Simulation summary

Compound & Space group & Case & Theory & Result & experiment \\
\hline
tetragonal RuCu2Al4 & I4/mmm, No. 139 & - & rSCAN & density of states N(E) averaged over approximately E_F ± 0.2 eV 0.449 states/eV per atom & - \\
hexagonal RhIn & P6_3/mmc, No. 194 & - & DFT (PBEsol) & atomic volume 18.7 Å3/atom & RhIn (Pm-3m): volume 16.32 Å³/atom (diffraction) \\
rhombohedral RbCa2BO3Br2 & R32, No. 155 & - & DFT (PBEsol) & atomic volume 28.9 Å3/atom & - \\
cubic ReFe2In & Fm-3m, No. 225 & same cell size and shape as MnFe2In & v2-sregTM & total magnetic moment per atom 0.52 μB per atom & - \\
orthorhombic KNa2P & Pmmn, No. 59 & - & PET-OMAD-S (machine-learned potential) & min. optical phonon freq. at Γ (imag. as negative) 56.38 1/cm & - \\
cubic Ta2WNb & F-43m, No. 216 & - & TM & density of states N(E) averaged over approximately E_F ± 0.2 eV 1.049 states/eV per atom; mean Fermi speed 6.106 10⁵ m/s & - \\
trigonal HfTiSe2Te2 & P3m1, No. 156 & - & vdW-DF3-opt2 & atomic volume 26.0 Å3/atom & - \\
orthorhombic Pb2Sn2Se2STe & Pmmm, No. 47 & - & DFT (LDA) & frequency of the highest optical mode at Γ in the computed cell 158.2 1/cm & - \\
tetragonal In4AsPSb2 & I-4, No. 82 & +2% [001] uniaxial strain & r2SCAN+D3(BJ)-ATM & calculated lowest direct bandgap 0.255 eV & - \\
WRu3Al2 & P4/mmm & - & PBEsol+DMFT & largest screened d-shell local moment in the paramagnetic phase 0.071 Bohr magnetons; largest instantaneous d-shell magnetic moment 1.476 Bohr magnetons; quasiparticle mass enhancement factor m*/m_b 1.088 & - \\
tetragonal KAlSnO4 & I-4, No. 82 & - & DFT (r2SCAN) & conduction-band effective mass 0.50 m_0 & - \\
rhombohedral ZnCAs2 & R-3m, No. 166 & - & LAK & density of states N(E) averaged over approximately E_F ± 0.2 eV 0.379 states/eV per atom; mean Fermi speed 7.083 10⁵ m/s & - \\